Computed values

Formula  Symmetry  System  Functional  Computed E_gap [eV]  experiment
K2Au3  Immm  (100)-oriented surface, 7.3 Å slab  r²SCAN  0.00  -
In8Te4SeS3  -  2D sheet  GGA-PBEsol  0.88  -
Cu5Zn2  R-3m  (11-20) surface, 5.3 Å film  GGA-PBE  0.00  -
Lu2O3  P-3m1  (0001)-oriented surface, 16.9 Å slab  GGA-PBEsol  4.05  bulk Lu2O3 (Ia-3): band gap 5.79 eV (optical spectra)
ordered InP0.5Sb0.5  P3m1  (11-20)-oriented surface, 6.6 Å slab  r2SCAN+rVV10  0.86  -
In3P2As  Imm2  (100)-oriented surface, 4.2 Å slab  LDA  1.55  -
ZnSiN2  R3m  (11-20)-oriented surface, 6.1 Å slab  HSE06@PBE  2.83  -
BiSbSeTe2  C2/m  2D sheet, thickness 1 layer  GGA-PBEsol  0.75  -